Computed values

crystal; space group; case; method; remark; result; observed
Ba2LaNbO6; C2/m; +1% uniaxial strain along [010]; vdW-DF-C09; -; mean atomic volume 16.1 Å3/atom; unstrained Ba2LaNbO6 (C2/m): volume = 16.10 Å³/atom (diffraction)
FeAsF₆; R3̄; -; DFT (PBEsol); "not the ground state; doubtful: two programs disagree under PBEsol"; theoretical band-gap energy 0.10 eV; -
ordered CdGe₀.₅Si₀.₅As₂; I4̄; -; DFT (r2SCAN); without LO-TO splitting; top zone-centre optical mode 376 cm^-1; -
In6WO12; R-3; +3% biaxial strain in the (0001) plane; r2SCAN+D3(BJ)-ATM; -; total (electronic + ionic) dielectric constant 59.5; -
AuAgZn2; Fm-3m; -; DFT (PBEsol); -; mean atomic volume 15.2 Å3/atom; volume = 15.60 Å³/atom (diffraction)
BaLaPd₂Ga₂; P3̄m1; -; PET-MAD-S 1.6 (machine-learned potential); -; mean atomic volume 25.1 Å3/atom; -
BeS; P42/mnm; -; SCAN; -; formation energy per atom -1.22 eV/atom; BeS (F-43m): formation enthalpy = -56.1 kcal/mol (298 K)
Sr2Al3Ge; Pmm2; -; r2SCAN+D3(BJ); -; mean atomic volume 26.5 Å3/atom; -